We ran HSE on a neutral I vacancy (site 2 of 4) in a sheet of ZrTiI4 (36-atom cell) and found that its calculated electronic gap between occupied and empty levels is 0.853 eV, its total magnetization of the cell is 1 μ_B and its maximum site-projected spin moment is 1.402 μ_B.

We ran r2SCAN+D3(BJ)-ATM on a Cl-for-Se substitution (site 1 of 3) in Cd3Hg2Se5 (space group Imm2) (20% Cl) and found that its calculated electronic gap between occupied and empty levels is 0.000 eV.

When W substituting for Si (site 4 of 8) in 24R-SiC (space group R3m) (12.5% W) is calculated with GGA-PBEsol, the calculated electronic gap between occupied and empty levels is 0.000 eV.

When a neutral missing Sn atom (next to 2 Ge and 2 Si) in Ge2Si4Sn (space group Imm2) (28-atom cell) is calculated with HSE, the calculated electronic gap between occupied and empty levels is 0.000 eV.

We ran GGA-PBEsol on a neutral missing Bi atom in Bi2Li4Sr (space group R-3m) (49-atom cell) and found that its calculated electronic gap between occupied and empty levels is 0.000 eV.

We ran HSE on Zn substituting for Al (site 2 of 2) in Sc3Ga3Al2N8 (space group Cmm2) (1 in 4) and found that its calculated electronic gap between occupied and empty levels is 0.000 eV.

When a Te-for-As substitution (site 3 of 4) in As7GaIn6 (space group P1) (1 in 14) is calculated with r²SCAN, the calculated electronic gap between occupied and empty levels is 0.000 eV.

We ran r2SCAN+D3(BJ) on a neutral H interstitial in Sr5Sn3 (space group Fmmm) (32-atom cell) and found that its calculated electronic gap between occupied and empty levels is 0.000 eV.

We ran GGA-PBEsol on Se substituting for Si in Ca3SiO (space group Imma) (1 in 6) and found that its calculated electronic gap between occupied and empty levels is 0.000 eV and its calculated maximum bandgap in the neighbourhood of the Fermi energy is 0.220 eV. Measurements on undoped Ca3SiO (Imma) find a band gap of 0.87 eV (powder, diffuse reflectance).

We ran RS-DDH on a N-for-O substitution (site 3 of 4) in tetragonal gadolinium molybdate (1 in 24) and found that its calculated electronic gap between occupied and empty levels is 3.149 eV, its total magnetization of the cell is 29 μ_B and its maximum site-projected spin moment is 6.929 μ_B.

We ran HSE on an Ag-for-Pt substitution in Cs3H5Pt (space group P4/mbm) (1 in 4) and found that its calculated electronic gap between occupied and empty levels is 1.359 eV, its total magnetization of the cell is 1 μ_B and its maximum site-projected spin moment is 0.200 μ_B.

When a neutral I interstitial in AcHgO6I (space group P312) (27-atom cell) is calculated with HSE, the calculated electronic gap between occupied and empty levels is 1.273 eV, the total magnetization of the cell is 1 μ_B and the maximum site-projected spin moment is 0.535 μ_B.

We ran GGA-PBEsol on a neutral N-on-P antisite (site 2 of 3) in As2Ga6NP3 (space group P1) (24-atom cell) and found that its calculated electronic gap between occupied and empty levels is 0.000 eV.

When a Cl-for-Se substitution (site 1 of 4) in Ag2CdSe4Sn (space group Pm) (25% Cl) is calculated with optB88-vdW, the calculated electronic gap between occupied and empty levels is 0.000 eV.

When a B-for-C substitution in Au3C6KN6Ni (space group P312) (1 in 12) is calculated with DD-RSH-CAM, the calculated electronic gap between occupied and empty levels is 2.606 eV, the total magnetization of the cell is 3 μ_B and the maximum site-projected spin moment is 1.867 μ_B.

When a Cl-for-Se substitution in Hg3SSe2 (space group Cmc21) (25% Cl) is calculated with r2SCAN+D3(BJ)-ATM, the calculated electronic gap between occupied and empty levels is 0.000 eV.

We ran HSE on Ta substituting for Al in rhombohedral BiAlO3 (space group R3c) (1 in 8) (remark: doubtful: the k-points may have missed a band edge, or a crossing of bands) and found that its calculated electronic gap between occupied and empty levels is 1.182 eV.

When a neutral missing O atom (site 1 of 2) in CLiO2 (space group P21/c) (32-atom cell) is calculated with DD-PBE0, the calculated electronic gap between occupied and empty levels is 5.494 eV.

We ran DFT-LDA on a neutral missing S atom in Mo2SSe2Te (space group P3m1) (24-atom cell) and found that its calculated electronic gap between occupied and empty levels is 0.000 eV.

We ran PBEsol+U on an In-for-Cu substitution in triclinic copper tungstate (1 in 4) (remark: not the ground state) and found that its calculated electronic gap between occupied and empty levels is 0.000 eV.

We ran HSE on an In-for-Sr substitution in CrO6Sr2Ta (space group I4/m) (1 in 8) (remark: not the ground state) and found that its calculated electronic gap between occupied and empty levels is 1.264 eV, its total magnetization of the cell is 11 μ_B and its maximum site-projected spin moment is 2.806 μ_B.

We ran DD-RSH-CAM on an Y-for-Zr substitution in zirconium trisulfide (space group P21/m) (1 in 8) (remark: doubtful: the k-mesh, or the interpolation on it, may be too coarse) and found that its calculated electronic gap between occupied and empty levels is 0.320 eV.

We ran HSE on a neutral Sb-on-Ga antisite (site 4 of 7) in As3Ga7Sb4 (space group Cm) (42-atom cell) and found that its calculated electronic gap between occupied and empty levels is 0.000 eV, its total magnetization of the cell is 0.000 μ_B and its maximum site-projected spin moment is 0.000 μ_B.

We ran TPSSh on a neutral In-on-As antisite (site 2 of 2) in As3In6P2Sb (space group P-4m2) (24-atom cell) (remark: doubtful: a hybrid seldom loses a moment, so this one has probably kept a false state from its start) and found that its calculated electronic gap between occupied and empty levels is 0.000 eV, its total magnetization of the cell is 0.000 μ_B and its maximum site-projected spin moment is 0.000 μ_B.